Q: What does SevenNet-l3i5 (machine-learned potential) give for the strontium zirconium nickel silicide SrZrNi4Si4 (space group P4mm)?
A: The bulk modulus B0 is 103 GPa.

Experimentally, Te (P3121) has a band gap of 0.34 eV (crystalline Te).
Q: What does r²SCAN give for trigonal Te (space group P3121) (remark: doubtful: the gap is so narrow that the bands may be crossed or inverted)?
A: The calculated min. direct gap is 0.128 eV.

Task: estimate the PBE+U result for Mn8CoNiO10 (space group P1).
Answer: cell volume per atom 13.7 Å^3/atom

Q: What does GFN1-xTB (tight binding) give for the indium gallium aluminum phosphide InGa2AlP4 (space group Cm) (+1% biaxial strain in the (010) plane)?
A: The strain energy per atom is 1.934 meV per atom and the mean in-plane stress σ∥ (positive = tensile) is 1.345 GPa.

Task: estimate the MACE-MPA-0 (machine-learned potential) result for a nanosheet of zirconium disulfide (+1.2% uniaxial strain in its plane, at right angles to a shortest lattice vector).
Answer: strain energy per atom 1.214 meV per atom and in-plane uniaxial stress (+ tensile, − compressive) 0.815 N/m

Task: estimate the PBE+D3(BJ) result for the hafnium zirconium sulfide HfZrS4 (space group P2/m) (+1% biaxial strain in the (100) plane) (remark: doubtful).
Answer: ε∞ (isotropic average) 9.292 and directionally averaged long-wavelength refractive index 3.048

Q: What does SevenNet-0 (machine-learned potential) give for Ba2HfRuO6 (space group P4/mmm) (-0.8% biaxial strain in the (001) plane) (remark: not the ground state)?
A: The cell volume per atom is 14.1 Å^3/atom.

Task: estimate the AM05 result for blue gold (In2Au).
Answer: lowest zone-center optical phonon frequency (negative if imaginary) 121.5 1/cm

Q: What does GGA-PBE give for the tungsten titanium vanadium sulfide WTiV2S8 (space group C2/m)?
A: The mean distance d_avg of the 3 nearest atoms from the S site is 2.372 angstrom.

Q: What does PET-OMAD-S (machine-learned potential) give for GeSi7C8 (space group P3m1)?
A: The cell volume per atom is 10.5 Å^3/atom.

Q: What does PBE0@PBE give for Ge3SSeTe (space group Cm) (+2.25% shear strain between [010] and [001])?
A: The calculated electronic band gap is 1.34 eV.

Q: What does CHGNet 0.3.0 (machine-learned potential) give for a nanosheet of In6Se5S (+1% uniaxial strain along a shortest lattice vector)?
A: The strain energy per atom is 0.200 meV per atom and the in-plane uniaxial stress (+ tensile, − compressive) is 0.175 N/m.

Task: estimate the LDA result for Ge8S3Se4Te (space group Pm) (+3% shear strain between [001] and [010]).
Answer: calculated electronic band gap 0.64 eV

When WSi2 (I4/mmm) is measured, the shear modulus is 204 GPa and the Young's modulus is 468 GPa.
Q: What does CHGNet 0.3.0 (machine-learned potential) give for beta-tungsten disilicide?
A: The arithmetic mean of the Voigt and Reuss shear moduli is 18.86 GPa, the VRH-averaged elastic modulus E is 53.99 GPa, the single-crystal elastic constant C11 is 177.8 GPa, the single-crystal elastic constant C12 is 116.5 GPa, the single-crystal elastic constant C13 is 98.71 GPa and the single-crystal elastic constant C33 is 201.7 GPa.

Task: estimate the PBE+D3(BJ) result for Ga2In2SSe3 (space group P3m1).
Answer: mh* (harmonic average over directions) 0.305 mₑ, arithmetic mean of the Voigt and Reuss shear moduli 16.79 GPa, VRH-averaged elastic modulus E 42.35 GPa, single-crystal elastic constant C11 77.62 GPa and single-crystal elastic constant C12 22.87 GPa

As measured, unstrained Ba2ScTaO6 (Fm-3m) has a band gap of 4.66 eV (powder, diffuse reflectance).
Q: What does GGA-PBE give for the barium scandium tantalum oxide Ba2ScTaO6 (space group Pmm2) (+1.5% uniaxial strain along [100])?
A: The calculated min. direct gap is 1.409 eV.